GGA-PBEsol predicts that the tetragonal BSi2P (110) surface (I-42d) (film thickness 5.3 Å) has a surface energy of 1.80 J/m².
r²SCAN gives Mn substituting for Nb (Mn_Nb) (7-fold site) in tetragonal Nb5Te4 (I4/m) (1/15 substitution) a lattice constant a of 10.24 Å, a lattice constant c of 4.088 Å and a change in volume per atom of 7.104 %.
vdW-DF2 gives Au substituting for Zr (Au_Zr) (8-fold site) in tetragonal Zr3GeO8 (I-42m) (1/6 substitution) a net spin moment of the cell of 1 μB and a largest spin moment on one atom of 0.332 μB.
v2-sregTM predicts that tetragonal Co2Al3 (I4/mmm) has a density of states within about 0.2 eV of the Fermi level of 0.273 states/eV per atom, a spin polarisation near the Fermi level of 58.16 % and a largest spin moment on one atom of 0.661 μB.
LDA predicts that Be substituting for Pt (Be_Pt) in sudovikovite (PtSe2) (1/9 substitution) has a density of states within about 0.4 eV of the Fermi level of 0.282 states/eV per atom.
HSE gives tetragonal YAu2Ga2 (P4/nmm) (remark: doubtful: it includes the strain energy of another functional's geometry) an energy of formation of -0.66 eV per atom.
HSE predicts that In substituting for Ge (In_Ge) in monoclinic Ba2GeP2 (P21/c) (1/8 substitution) has a substitution energy of 0.62 eV.
r²SCAN gives the cubic Ta3Ru (110) surface (Fm-3m) (film thickness 9.0 Å) a density of states within about 0.2 eV of the Fermi level of 0.909 states/eV per atom.
r²SCAN gives trigonal La2Pd6B (P-3m1) a density of states within about 0.2 eV of the Fermi level of 0.262 states/eV per atom.
HSE predicts that Hf substituting for Sc (Hf_Sc) in rhombohedral Sc3MoO6 (R-3) (1/12 substitution) has a substitution energy of 1.68 eV.
r²SCAN+D3(BJ) gives triclinic ordered MoSe1.5S0.5 (P-1) a calculated band gap of 0.00 eV.
HSE predicts that Cu substituting for Ru (Cu_Ru) in tetragonal EuRu2P2 (I4/mmm) (1/10 substitution) (remark: doubtful: it includes the strain energy of another functional's geometry) has a substitution energy of 2.39 eV.
optB88-vdW gives Pd substituting for Ta in Ta2Si (I4/mcm) (1 in 16) a density of states within about 0.4 eV of the Fermi level of 0.570 states/eV per atom.
r²SCAN+SOC predicts that the (001) surface of Y3Cu2Zn4 (C2/m) (15.1 Å film) has a work function of 3.12 eV.
r²SCAN predicts that Zn substituting for Cu (Zn_Cu) in tetragonal AuCuIn (I4mm) (1/9 substitution) has a substitution energy of -0.12 eV.
HSEsol gives the monoclinic CaAuGa (110) surface (C2/m) (film thickness 7.8 Å) a work function of 4.34 eV.
r²SCAN gives the tetragonal CaMgCu (100) surface (P4/nmm) (film thickness 4.2 Å) a work function of 2.70 eV.
GGA-PBEsol gives N substituting for O (N_O) in rhombohedral Sr3ScCrO6 (R-3c) (1/24 substitution) (remark: not the ground state) a calculated widest gap near the Fermi level of 0.598 eV and a calculated gap between filled and empty levels of 0.066 eV.
GGA-PBEsol predicts that rhombohedral Pd3Au3Ag3InSn5 (R3) has a density of states within about 0.4 eV of the Fermi level of 0.295 states/eV per atom.
HSE predicts that orthorhombic Rb2PdF3Br (Amm2) has a volume of 23.8 Å³ per atom.
HISS predicts that a (001) film of Ni2Al5 (about 10 Å thick, with In for the outermost Al) has a calculated band gap of 0.00 eV.
GGA-PBEsol gives the tetragonal ordered Mg0.8Zn0.2In (110) surface (P4/mmm) (film thickness 6.7 Å) (remark: doubtful) a density of states within about 0.2 eV of the Fermi level of 0.485 states/eV per atom.
GGA-PBEsol predicts that monoclinic Ir5Pt3Ni2 (Cm) has a density of states within about 0.4 eV of the Fermi level of 1.355 states/eV per atom, a spin polarisation near the Fermi level of -5.51 %, a largest spin moment on one atom of 0.294 μB and an energy of mixing from Ir4Ni and Pt4Ni in the R-3m structure of 49.18 meV/atom.
HSE predicts that As substituting for Se (3-fold site) in GaSeS (P1) (8.33% As) has a calculated widest gap near the Fermi level of 1.393 eV and a calculated gap between filled and empty levels of 0.000 eV.
r²SCAN gives a neutral Si vacancy (V_Si) (site 3 of 3) in monoclinic ordered Sn0.5Ge0.25Si0.25 (Cm) (supercell size: 24 atoms) a mean outward shift of the defect site's first shell of neighbours of -0.253 Å and a largest shift of a host atom of 0.495 Å.
r²SCAN+SOC gives a neutral In vacancy (V_In) (site 1 of 3) in monoclinic In5Sn2 (C2/m) (28-atom host supercell, In-rich regime) (remark: doubtful: it includes the strain energy of another functional's geometry) a defect formation energy of 0.06 eV.
optPBE-vdW predicts that Cu substituting for Sn (Cu_Sn) in rhombohedral PbSnS2 (R-3m) (dopant: Cu, 25%) has a calculated widest gap near the Fermi level of 0.345 eV and a calculated gap between filled and empty levels of 0.000 eV. As measured, undoped PbSnS2 (Pnma) has an optical gap of 1.05 eV.
r²SCAN+rVV10 gives orthorhombic Zr2Ni2In (Cmmm) a density of states within about 0.2 eV of the Fermi level of 0.631 states/eV per atom.
vdW-DF3-opt1 predicts that the tetragonal Cs2SnBr4I2 (101) surface (I4/mmm) (film thickness 12.8 Å) has a calculated band gap of 1.12 eV. Measurements on Cs2SnBr4I2 (alloy, Fm-3m) find a band gap of 1.63 eV (film, from diffuse reflectance spectra).
WC gives the monoclinic Ag2MnCr2S6 (110) surface (C2/m) (film thickness 10.1 Å) a net moment of 0.82 μB per atom.
r²SCAN gives Ca2HfPt7P3 (F222) a lattice constant a of 5.726 Å, a lattice constant b of 5.729 Å and a lattice constant c of 27.25 Å.
LDA gives the monoclinic NbWGe4 (110) surface (C2/m) (film thickness 9.3 Å) a work function of 4.89 eV.